DFT-PBEsol gives orthorhombic CuO3Sr2 (space group Immm) an atomic volume of 14.2 Å3/atom. Experiment gives it a volume of 14.54 Å³/atom (diffraction).
DFT (LDA) gives cubic CdCsI3 (space group Pm-3m) an atomic volume of 40.0 Å3/atom.
DFT (LDA) predicts that beta-Ga2O3 (space group C2/m) has an atomic volume of 10.6 Å3/atom. As measured, it has a volume of 10.44 Å³/atom (273 K, diffraction).
DFT-PBEsol gives triclinic AgBeGaS3 (space group P-1) an atomic volume of 19.5 Å3/atom.
PET-OMAD-S (machine-learned potential) predicts that TiO2 (space group P3121) has an atomic volume of 19.6 Å3/atom. As measured, TiO2 (P42/mnm) has a volume of 10.41 Å³/atom (diffraction).
DFT-PBEsol gives tetragonal As3K5Sr2 (space group I4/mmm) an atomic volume of 34.7 Å3/atom.
SevenNet-l3i5 (machine-learned potential) predicts that wolframite InO4Ta (space group P2/c) has an atomic volume of 12.5 Å3/atom. In the lab, InO4Ta (P2/c) shows a volume of 11.98 Å³/atom (diffraction).
SevenNet-l3i5 (machine-learned potential) predicts that orthorhombic CoNiRu2 (space group Pmmm) has an atomic volume of 12.3 Å3/atom.